La2Rh2Ga (Cmce)
functional: SevenNet-l3i5 (machine-learned potential)
remark: doubtful: it relaxed to a cell whose proportions differ from the given one's by over 8%
compression modulus: 87 GPa

SrCaZnP2 (Cmc21, no. 36)
functional: MACE-MPA-0+D3(BJ) (machine-learned potential)
compression modulus: 61 GPa

La6Ru2Zn (C2/m, no. 12)
functional: PBEsol
compression modulus: 41 GPa

Ba2SnTe3 (C2/c, no. 15)
functional: PBEsol
compression modulus: 32 GPa

W3S7O2 (Cmmm, no. 65)
functional: PET-MAD-S 1.6 (machine-learned potential)
compression modulus: 101 GPa

CaMg2PBi (P3m1)
functional: PET-OMAD-S+D3(BJ) (machine-learned potential)
compression modulus: 50 GPa

MgLaCuAsP (Cm, no. 8)
functional: PET-MAD-S 1.6 (machine-learned potential)
compression modulus: 69 GPa

AgCuSb (P4/nmm, no. 129)
functional: PET-OMat-S (machine-learned potential)
compression modulus: 83 GPa

CsZnCdBO3Cl2 (R3, no. 146)
functional: PBEsol+D3
compression modulus: 31 GPa

HfZr3Ti4Mn4Ru4 (P-43m, no. 215)
functional: MACE-MPA-0 (machine-learned potential)
compression modulus: 167 GPa

Mg5HfAu6 (C2/m)
functional: PBEsol
compression modulus: 97 GPa

Mg3HgSe2Te2 (Amm2, no. 38)
functional: r2SCAN
compression modulus: 43 GPa

Al2GeO5 (Cmcm, no. 63)
functional: MACE-MPA-0 (machine-learned potential)
compression modulus: 186 GPa

Cd2HgSSe2 (P3m1, no. 156)
functional: LDA
compression modulus: 59 GPa

Ti4Pt2SiGe3 (Amm2)
functional: PBEsol
compression modulus: 168 GPa

CaZnSbH (R3m)
functional: MACE-MPA-0 (machine-learned potential)
compression modulus: 43 GPa

Y2VAsO8 (I-4m2, no. 119)
functional: r2SCAN
compression modulus: 141 GPa

PdNi4In (F-43m)
functional: HSE06
compression modulus: 176 GPa

LaTl2BiSe4 (P2/m, no. 10)
functional: PET-OMat-S (machine-learned potential)
compression modulus: 35 GPa

ordered PdIn0.5Al0.5 (P4/mmm, no. 123)
functional: PBEsol
compression modulus: 148 GPa

AgIn2BiTe2 (I-4m2)
functional: r2SCAN
compression modulus: 39 GPa

zinc selenogallate (Fd-3m, no. 227)
functional: r2SCAN
compression modulus: 74 GPa
measured: ZnGa2Se4 (defect stannite, I-42m): bulk modulus 47 GPa (powder, 300 K, high-pressure X-ray diffraction)

Ti4MoIr5 (P4/mmm, no. 123)
functional: PET-OMAD-S (machine-learned potential)
compression modulus: 245 GPa

TaIr2RuSi2 (I4mm, no. 107)
functional: HSE06
compression modulus: 299 GPa

ordered Ag4Al1.5Ga1.5 (Pm, no. 6)
functional: PET-MAD-S 1.6 (machine-learned potential)
compression modulus: 84 GPa

Pt4CuAl3 (Fmmm)
functional: EAM (force field)
remark: doubtful: it relaxed to a cell whose proportions differ from the given one's by over 8%
compression modulus: 194 GPa

Cs2CdGeTe4 (I-42m, no. 121)
functional: PBEsol
compression modulus: 17 GPa

CdSiPAs (I212121, no. 24)
functional: HSE06
compression modulus: 76 GPa

Ba4Sr3Ca2 (C2/m, no. 12)
functional: PET-MAD-S 1.6 (machine-learned potential)
compression modulus: 11 GPa

Y3AsSb2 (Fmmm, no. 69)
functional: PBEsol
compression modulus: 70 GPa

Ag4Zn3 (P6/mmm, no. 191)
functional: HISS
compression modulus: 86 GPa

ilmenite-type zinc metagermanate (R-3, no. 148)
functional: PBEsol
compression modulus: 186 GPa